Within MACE-MPA-0 (machine-learned potential), CuAu2Zn (I-4m2) is found to have a V/N of 15.7 Å3/atom. PdNiGe (P4/nmm) (+1.5% biaxial strain in the (110) plane) was studied in PBEsol+SOC, where its DOS within ~0.2 eV of E_F equals 0.186 states/eV per atom. Within PBEsol, Ni4Ag4Ge (I4/mmm) is found to have a DOS within ~0.2 eV of E_F of 0.928 states/eV per atom, a DOS spin polarization near E_F of -10.15 %, a G_VRH of 41.71 GPa, a VRH-averaged elastic modulus E of 114.6 GPa, an elastic modulus C11 of 219.2 GPa and an elastic modulus C12 of 90.24 GPa. Within HSE06, CaMg2NAs (P4/mmm) (keeping the CaMg2NSb lattice) is found to have a mean nearest-neighbour distance of 2.417 Å and a mean distance between the arsenic site and the 12 closest atoms of 3.205 Å. Within r²SCAN, WTiSi3C5 (P3m1) (uniaxial strain ∥ [11-20]: -1.6%) is found to have a min. optical phonon freq. at Γ (imag. as negative) of 74.24 cm-1. Ta3NbC2N2 (Pmm2) was studied in rVV10, where its V/N equals 11.6 Å3/atom. Ag4Ti2S2Te3Se (P1) was studied in r²SCAN, where its min. optical phonon freq. at Γ (imag. as negative) equals 22.87 cm-1. Ba2Rh (P-3m1) was studied in r²SCAN, where its DOS within ~0.2 eV of E_F equals 0.678 states/eV per atom, its ⟨v_F⟩ equals 4.394 10⁵ m/s, its unscreened plasma energy averaged over polarisation directions equals 2.897 eV, its basal-plane Drude plasma energy ħω_p equals 2.815 eV, its intraband plasma energy for polarisation parallel to the c axis equals 3.054 eV and its direction-averaged ρλ equals 26.34 10⁻¹⁶ Ω m². InGa3N4 (Amm2) ((001) in-plane biaxial strain of -1%) was studied in PBEsol, where its V/N equals 12.2 Å3/atom. When VB2 (P6/mmm) is measured, the volume is 7.82 Å³/atom (diffraction). Within AM05, AlB2-type vanadium diboride is found to have a V/N of 7.6 Å3/atom. Within PBEsol, HfTaNi2Ge4 (P4mm) is found to have a formation enthalpy of -0.46 eV/atom. Within LDA, AgInSnTe4 (I-4) is found to have a V/N of 32.1 Å3/atom. Within PET-OMAD-S (machine-learned potential), Ta3Ga (P4/mmm) is found to have a V/N of 17.0 Å3/atom. Within HSE06, SnC3Si6 (Cm) (remark: doubtful: the cell and its end members may not have kept one structure) is found to have an energy relative to the composition-weighted average of Sn2Si3 and C2Si3 in their Cm forms of -106.4 meV per atom. Within r²SCAN, Ra3SrS4 (Cmmm) is found to have a static dielectric constant of 13.7. Within PET-OMAD-S (machine-learned potential), BaAg2SiSe4 (I-42m) is found to have a V/N of 25.3 Å3/atom.